Calculated properties

Calculations on SC16 GaAs (Pa-3) (+1% uniaxial strain along [110]) with HISS yield an average volume per atom of 20.8 Å³ per atom. Experimentally, unstrained GaAs (F-43m) has a volume of 22.59 Å³/atom (diffraction). With HSE, we obtain for Sc3Hf2N4 (R-3m) (+1% uniaxial strain along [0001], other dimensions held) a mean density of states in a window of roughly ±0.2 eV centred on EF of 0.241 states/eV per atom, an elastic strain energy of 1.247 meV atom⁻¹ and a σ (uniaxial, tension positive) of 3.090 GPa. Calculations on VAu4 (C2/m, monoclinic) with r²SCAN yield a shortest center-to-vertex distance in the Au coordination polyhedron of 2.823 Å and a longest Au bond length in the first coordination shell of 3.020 Å. Calculations on L10 NiPt (shear strain of +3% between the [001] and [100] directions) with PBEsol+DMFT yield a maximum dynamically screened moment of a d shell in the paramagnetic state of 0.328 μ_B, a max. d-shell μ_inst of 1.065 μ_B and a QP mass enhancement of 1.647.